DFT results

Task: estimate the r2SCAN meta-GGA result for SrCuTeF (P4/nmm).
Answer: r²SCAN energy gap without spin-orbit interaction 1.84 eV

Q: What does r2SCAN meta-GGA give for TlCdAsBr6 (P312)?
A: The r²SCAN energy gap without spin-orbit interaction is 2.60 eV.

Q: What does r2SCAN meta-GGA give for LiAgSn₂Cl₆ (R3)?
A: The r²SCAN energy gap without spin-orbit interaction is 3.67 eV.

Task: estimate the r2SCAN meta-GGA result for AgPtO2 (C2/m).
Answer: r²SCAN energy gap without spin-orbit interaction 0.28 eV

Q: What does r2SCAN meta-GGA give for As₂O₃ (diarsenic trioxide) (P4₂/n)?
A: The r²SCAN energy gap without spin-orbit interaction is 3.88 eV.
Measurements on As2O3 (phase not stated) find a band gap of 4.0 eV.

Task: estimate the r2SCAN meta-GGA result for C₉H₁₀N₄O₂S (P-1).
Answer: r²SCAN energy gap without spin-orbit interaction 3.11 eV

Task: estimate the r2SCAN meta-GGA result for CsLiScBr₅ (C2/c).
Answer: r²SCAN energy gap without spin-orbit interaction 3.31 eV

Task: estimate the r2SCAN meta-GGA result for β-cuprous aluminum chloride.
Answer: r²SCAN energy gap without spin-orbit interaction 3.19 eV
Measurements on CuAlCl4 (P-42c) find an optical gap of 4.3 eV (powder, diffuse reflectance edge).

Q: What does r2SCAN meta-GGA give for Ba₂ScInSe₅ (Cmc2₁)?
A: The r²SCAN energy gap without spin-orbit interaction is 1.76 eV.

Task: estimate the r2SCAN meta-GGA result for SrCO₃ (strontium carbonate) (C2/m).
Answer: r²SCAN energy gap without spin-orbit interaction 4.95 eV

Q: What does r2SCAN meta-GGA give for BaNbF₇ (Pa-3)?
A: The r²SCAN energy gap without spin-orbit interaction is 5.63 eV.

Task: estimate the r2SCAN meta-GGA result for ordered Sr₀.₅Ca₀.₅SnO₃ (Pmc2₁).
Answer: r²SCAN energy gap without spin-orbit interaction 2.90 eV

Task: estimate the r2SCAN meta-GGA result for C8H3BrO4Zn (P21/c).
Answer: r²SCAN energy gap without spin-orbit interaction 3.47 eV

Task: estimate the r2SCAN meta-GGA result for Li2Ag2MgCl6 (C2/m).
Answer: r²SCAN energy gap without spin-orbit interaction 3.55 eV

Q: What does r2SCAN meta-GGA give for C₁₈H₁₆O₂ (P2₁/c)?
A: The r²SCAN energy gap without spin-orbit interaction is 2.70 eV.

Task: estimate the r2SCAN meta-GGA result for Ag2Zr3OF12 (R-3m).
Answer: r²SCAN energy gap without spin-orbit interaction 3.54 eV

Task: estimate the r2SCAN meta-GGA result for C₁₈H₁₃ClN₂O₂ (P-1).
Answer: r²SCAN energy gap without spin-orbit interaction 1.94 eV

Task: estimate the r2SCAN meta-GGA result for CaSnS₃ (Pnma).
Answer: r²SCAN energy gap without spin-orbit interaction 1.13 eV
As measured, CaSnS3 (orthorhombic, Pnma) has a band gap of 1.72 eV (film).

Task: estimate the r2SCAN meta-GGA result for Hg(BF₄)Cl (C2/m).
Answer: r²SCAN energy gap without spin-orbit interaction 2.92 eV

Q: What does r2SCAN meta-GGA give for α-BiBr (C2/m)?
A: The r²SCAN energy gap without spin-orbit interaction is 0.76 eV.
When it is measured, the band gap is 0.26 eV (4.2 K, scanning tunnelling spectroscopy away from step edges).

Q: What does r2SCAN meta-GGA give for Na₂HgIn₂Br₆ (C2/m)?
A: The r²SCAN energy gap without spin-orbit interaction is 2.30 eV.

Task: estimate the r2SCAN meta-GGA result for Ag₄(SeO₄)I₂ (Pna2₁).
Answer: r²SCAN energy gap without spin-orbit interaction 1.27 eV

Q: What does r2SCAN meta-GGA give for Sr6Al7O16F (I-42d)?
A: The r²SCAN energy gap without spin-orbit interaction is 4.17 eV.

Task: estimate the r2SCAN meta-GGA result for Sr₂NiH₆ (Cmce).
Answer: r²SCAN energy gap without spin-orbit interaction 1.00 eV